Computed values

With r2SCAN+D3(BJ), we obtain for 1T-HfSe2 (uniaxially strained by -0.8% along [11-20]) a cell parameter a of 3.741 Å, a c-axis lattice parameter of 6.208 Å, a theoretical density of 7.462 g cm⁻³, an avg. NN distance rNN of 2.657 Å, a shortest Se nearest-neighbour distance of 2.657 Å and a longest Se bond length in the first coordination shell of 2.664 Å. As measured, unstrained HfSe2 (CdI2 type, P-3m1) has a = 3.748 Å. As measured, unstrained HfSe2 (P-3m1) has a density of 7.46 g/cm³. With LAK, we obtain for B2NP (space group P-4m2) (+2.4% biaxial strain in the (001) plane) an average electron effective mass of 0.37 mₑ. With PET-OMat-S (machine-learned potential), we obtain for TiMnCoSn (space group F-43m) a cell volume per atom of 14 Å³/atom. With DFT (PBEsol), we obtain for Al2Rh3Ba (space group P6/mmm, no. 191) a density of electronic states g(E) within roughly 0.2 eV on either side of the Fermi level of 0.400 states/eV per atom, a G_Hill of 55.34 GPa, an E_Hill of 144.4 GPa, an elastic stiffness constant C11 of 192.2 GPa, an elastic stiffness constant C12 of 55.64 GPa and an elastic stiffness constant C13 of 111.6 GPa. With DFT (r2SCAN), we obtain for PbGe2Te3 (space group Cm, no. 8) (biaxially strained by -1% in the (001) plane) a cell parameter a of 7.541 Å, a cell length b of 12.87 Å, a c-axis lattice parameter of 4.554 Å, a theoretical density of 6.594 g cm⁻³, an avg. NN distance rNN of 2.857 Å and a shortest Te nearest-neighbour distance of 2.802 Å. With DFT (r2SCAN), we obtain for Cs2Na2ZrS3Se (space group P1) a lowest zone-centre optic mode frequency (negative when imaginary) of 29.88 cm^-1, a mean high-frequency relative permittivity of 3.027 and a polarization-averaged long-wavelength refractive index of 1.740. With r2SCAN+D3(BJ), we obtain for NbWSSe3 (space group P3m1) (-1.6% biaxial strain in the (0001) plane) a cell parameter a of 3.294 Å, a c-axis lattice parameter of 12.82 Å, a theoretical density of 7.526 g cm⁻³, an avg. NN distance rNN of 2.508 Å, a shortest Nb nearest-neighbour distance of 2.446 Å and a longest Nb bond length in the first coordination shell of 2.577 Å. Calculations on MoW2Nb3 (space group P2/m, no. 10) (uniaxial strain ∥ [001]: +2.25%, transverse dimensions constant) with DFT (PBEsol) yield a density of electronic states g(E) within roughly 0.2 eV on either side of the Fermi level of 0.630 states/eV per atom, a strain-induced change in total energy of 8.920 meV/atom and a stress along the uniaxial loading direction (positive for tension) of 7.340 GPa. With DFT (r2SCAN), we obtain for OsSrK2O6 (space group Fm-3m, no. 225) (remark: doubtful) a harmonic average of the effective mass of holes over crystal directions of 2.810 mₑ. Calculations on VZn2AcN4 (space group I-42m, no. 121) with mBEEF yield an average electron effective mass of 0.93 mₑ. With rVV10, we obtain for SO2 (space group P1, no. 1) (under 1 GPa pressure) (remark: without LO-TO splitting) a highest phonon wavenumber at q = 0 (without LO–TO splitting) of 1211 cm^-1. Experimentally, SO2 (Aea2) at ambient pressure has a highest zone-centre phonon of 1322 cm⁻¹ (infrared absorption). With DFT (PBEsol), we obtain for CoZn6MnN2 (space group I4/mmm, no. 139) (remark: doubtful) a B0 of 114 GPa. Calculations on Zn2MgSSe2 (space group Cm, no. 8) with DFT (PBEsol) yield a B0 of 62 GPa. With r2SCANh, we obtain for CaGa2Se2Te2 (space group C2) a calculated energy gap of 2.8 eV. Calculations on ScCsGeBr6 (space group P312, no. 149) (under 4 GPa pressure) with DFT (r2SCAN) yield a lowest zone-centre optic mode frequency (negative when imaginary) of -37.77 cm^-1, a mean high-frequency relative permittivity of 4.139 and a polarization-averaged long-wavelength refractive index of 2.035. With AM05, we obtain for NbVPd2 (space group P4/mmm) (on the lattice of TaNbPd2) a density of electronic states g(E) within roughly 0.2 eV on either side of the Fermi level of 0.976 states/eV per atom and a mean Fermi speed of 3.706 10⁵ m/s. With hybrid DFT (HSE06), we obtain for 2H-Si (biaxially strained by -1.5% in the (0001) plane) a calculated energy gap of 1.0 eV. Measurements on unstrained Si (4-layer polytype, P63/mmc) find a band gap of 1.2 eV (optical transmission). With DFT (PBEsol), we obtain for GaInPSb (space group R3m, no. 160) (cell parameters taken from InAlPSb) (remark: without LO-TO splitting) a highest phonon wavenumber at q = 0 (without LO–TO splitting) of 313 cm^-1. With r2SCAN+SOC, we obtain for AlZn2Pt (space group P63/mmc, no. 194) an enthalpy of formation of -0.6 eV/atom. Calculations on SnPtZr (space group P-62m, no. 189) with SevenNet-0 (machine-learned potential) (remark: doubtful: it relaxed to a cell whose proportions differ from the given one's by over 8%) yield a lowest zone-centre optic mode frequency (negative when imaginary) of 26.31 cm^-1. Calculations on Sn3Si5GeC3 (space group Cm, no. 8) (biaxially strained by -1.5% in the (001) plane) with r2SCAN+D3(BJ)-ATM yield a calculated energy gap of 0.0 eV. With DFT (r2SCAN), we obtain for MgCaO2 (space group R-3m) (-2.4% biaxial strain in the (0001) plane) (remark: without LO-TO splitting) a highest phonon wavenumber at q = 0 (without LO–TO splitting) of 552 cm^-1. Calculations on BeTe (space group F-43m) (+4.5% shear strain between [110] and [001]) with r2SCAN+D3(BJ)-ATM yield a mean high-frequency relative permittivity of 6.897 and a polarization-averaged long-wavelength refractive index of 2.626. Measurements on unstrained BeTe (F-43m) find a refractive index of 2.65 (at 589 nm). Measurements on unstrained BeTe (zinc blende, F-43m) find an electronic permittivity of 7 (298 K, infrared reflection). Calculations on Al5CoY (space group P4/mmm, no. 123) with MACE-MPA-0 (machine-learned potential) (remark: without LO-TO splitting) yield a highest phonon wavenumber at q = 0 (without LO–TO splitting) of 368 cm^-1.